Simulation summary

1. O1 Si1 Zr1 [#129]: PET-OMAD-S (machine-learned potential) (remark: without LO-TO splitting) highest zone-center phonon frequency 523 cm⁻¹
2. BaAlGa [P-6m2]: PBEsol (remark: without LO-TO splitting) highest zone-center phonon frequency 269 cm⁻¹
3. cubic zirconium(IV) carbide, 6 GPa: PBE (remark: without LO-TO splitting) highest zone-center phonon frequency 441 cm⁻¹ [observed: ZrC (Fm-3m) at ambient pressure: zone-centre TO phonon 13 THz (zone-centre optical mode, TO and LO not distinguished)]
4. 4H-Ag [P63/mmc], started as P63/mmc: PBEsol (remark: without LO-TO splitting) highest zone-center phonon frequency 180 cm⁻¹
5. Bi1 Rb1 S2 [#166]: PBEsol (remark: without LO-TO splitting) highest zone-center phonon frequency 250 cm⁻¹
6. N2 Sr2 Zn1 [#139], +1.5% (001) biaxial strain: PBEsol (remark: without LO-TO splitting) highest zone-center phonon frequency 667 cm⁻¹
7. ordered Hf0.25Zr0.5Ti0.25N [#123]: PET-OMat-S (machine-learned potential) (remark: without LO-TO splitting) highest zone-center phonon frequency 513 cm⁻¹
8. ruthenium diboride [#70]: PBEsol (remark: without LO-TO splitting) highest zone-center phonon frequency 692 cm⁻¹
9. layered LiCoO2 [R-3m], -1.5% biaxial strain in the (0001) plane: RPBE (remark: without LO-TO splitting) highest zone-center phonon frequency 573 cm⁻¹ [observed: unstrained LiCoO2 (rhombohedral layered, R-3m): highest zone-centre phonon 595 cm⁻¹ (Raman spectroscopy)]
10. MgCNi3 [Pm-3m]: PET-OMAD-S (machine-learned potential) (remark: without LO-TO splitting) highest zone-center phonon frequency 619 cm⁻¹
11. Ge1 Sc2 [#194]: r2SCAN (remark: without LO-TO splitting) highest zone-center phonon frequency 271 cm⁻¹
12. Cu2 Pt1 Rh1 [#99]: r2SCAN (remark: without LO-TO splitting) highest zone-center phonon frequency 244 cm⁻¹
13. NbP [P-6m2]: PET-OMAD-S (machine-learned potential) (remark: without LO-TO splitting) highest zone-center phonon frequency 364 cm⁻¹ [observed: NbP (non-centrosymmetric body-centred tetragonal (NbAs type), I41md): highest zone-centre phonon 389.2 cm⁻¹ (single crystal, 300 K, polarized micro-Raman)]
14. CdAs2O6 [P-31m], at 6 GPa: PBEsol (remark: without LO-TO splitting) highest zone-center phonon frequency 747 cm⁻¹
15. B2 ruthenium monoaluminide, 6 GPa: PBEsol (remark: without LO-TO splitting) highest zone-center phonon frequency 339 cm⁻¹
16. molybdenum monophosphide [#187], +3% (10-10) biaxial strain: PBEsol (remark: without LO-TO splitting) highest zone-center phonon frequency 385 cm⁻¹ [observed: unstrained MoP (P-6m2): highest zone-centre phonon 409 cm⁻¹ (single crystal, Raman at room temperature)]
17. perovskite caesium calcium fluoride: PET-OMAD-S (machine-learned potential) (remark: without LO-TO splitting) highest zone-center phonon frequency 361 cm⁻¹
18. beryllium [#194], 6 GPa: PBE (remark: without LO-TO splitting) highest zone-center phonon frequency 734 cm⁻¹
19. InGaN2 [R3m]: PBEsol (remark: without LO-TO splitting) highest zone-center phonon frequency 647 cm⁻¹
20. Li1 Zr1 [#221]: PBE (remark: without LO-TO splitting) highest zone-center phonon frequency 422 cm⁻¹
21. N4 Nb1 Ti1 Zr2 [#123]: r2SCAN (remark: without LO-TO splitting) highest zone-center phonon frequency 548 cm⁻¹
22. NiCuAl3 [P3m1]: SevenNet-0 (machine-learned potential) (remark: without LO-TO splitting) highest zone-center phonon frequency 325 cm⁻¹
23. K1 Nb1 S2 [#194]: PBEsol (remark: without LO-TO splitting) highest zone-center phonon frequency 415 cm⁻¹
24. FeSi-type TcSi: PBEsol (remark: without LO-TO splitting) highest zone-center phonon frequency 439 cm⁻¹